First-principles data

## triclinic Tl₂SiSe₃ in #2
SevenNet-0 (machine-learned potential) results
V/N: 32.8 Å³/atom

## tetragonal NiBaPF in #129
r2SCAN+rVV10 results
V/N: 18.4 Å³/atom

## monoclinic ScAsSe₃ in #11
PET-OMAD-S (machine-learned potential) results
V/N: 23.7 Å³/atom

## orthorhombic MgSr₂Sb₂ in #36, ε_[001] = -2.4%, uniaxial
HSE06 results
V/N: 33.8 Å³/atom

## monoclinic V₂S₅ in #11, +1% (001) biaxial strain
r2SCAN+D3(BJ) results
V/N: 20.3 Å³/atom

## tetragonal Ni₂ZrSi₂ in #139, ε_[001] = -0.75%, uniaxial
PET-OMAD-S (machine-learned potential) results
V/N: 13.4 Å³/atom
experiment: unstrained Ni2ZrSi2 (I4/mmm): volume 13.61 Å³/atom (diffraction)

## tetragonal Ca₄S₃Se in #123, P = 0.5 GPa
r2SCAN-L results
V/N: 23.3 Å³/atom

## orthorhombic ZrGeO₄ in #65, ε_[100] = -0.75%, uniaxial
rigid-ion Morse (force field) results
V/N: 11.0 Å³/atom
experiment: unstrained ZrGeO4 (I41/a): volume 10.41 Å³/atom (diffraction)

## Sc3FeO in Pm-3m
PBEsol results
V/N: 15.7 Å³/atom

## tetragonal CuNb₂Hf₂ in #139
HISS results
V/N: 18.5 Å³/atom

## CaPtSn in P4/nmm
LDA results
V/N: 23.0 Å³/atom

## KClF in I4/mmm
HSE03 results
V/N: 22.8 Å³/atom

## tetragonal NiCo₂FeN in #123
HSE06 results
V/N: 10.7 Å³/atom

## rhombohedral Al₃InP₂As₂ in #160, +2% (0001) biaxial strain
HSE06 results
V/N: 23.7 Å³/atom

## tetragonal MoTiGe in #129
r2SCAN+SOC results
V/N: 15.4 Å³/atom

## TiNbSnC in P-6m2
HSE06 results
V/N: 15.1 Å³/atom

## cubic Sn₃Ge₅ in #215
PBEsol results
V/N: 27.1 Å³/atom

## A15 AuTa₃, ε_[001] = +1%, uniaxial
SCAN+rVV10 results
V/N: 17.2 Å³/atom
experiment: unstrained AuTa3 (Pm-3n): volume 17.78 Å³/atom (diffraction)

## cubic BiZnCu in #216
optB88-vdW results
V/N: 21.0 Å³/atom

## tetragonal ZnBeGe₂N₄ in #82, P = 4.5 GPa
PBEsol results
V/N: 10.0 Å³/atom

## tetragonal Ga₂ZnMgSr in #119
PBEsol results
V/N: 21.4 Å³/atom

## trigonal Zn₅HgMg₂Se₈ in #156, ε_[11-20] = +1.5%, uniaxial
PBEsol results
V/N: 24.1 Å³/atom

## monoclinic PdTlKClBr₃ in #6
LDA results
V/N: 29.4 Å³/atom

## α-Ga₂O₃
GFN1-xTB (tight binding) results
V/N: 10.4 Å³/atom
experiment: Ga2O3 (C2/m): volume 10.44 Å³/atom (273 K, diffraction)

## tetragonal NiRh₂Hf in #123
HSE06 results
V/N: 14.2 Å³/atom

## CsKSb2SSe3 in P1
HSE06 results
V/N: 38.0 Å³/atom

## trigonal Co₂BaF₆ in #162, ε_[11-20] = +0.8%, uniaxial
PBEsol results
V/N: 15.3 Å³/atom

## orthorhombic Sr₅BaSi₂O₁₀ in #42
PBEsol results
V/N: 14.5 Å³/atom

## tetragonal CuPt₂Mg₃ in #123
r²SCAN results
V/N: 15.4 Å³/atom

## FeGa2Te4 in P-42m
HSE06 results
remark: not the ground state
V/N: 31.1 Å³/atom

## trigonal Ca₃S₂Se in #164
MS-B86bl results
V/N: 25.1 Å³/atom

## tetragonal Ag₃CuMg₂Ca₆ in #107
BEEF-vdW results
V/N: 27.8 Å³/atom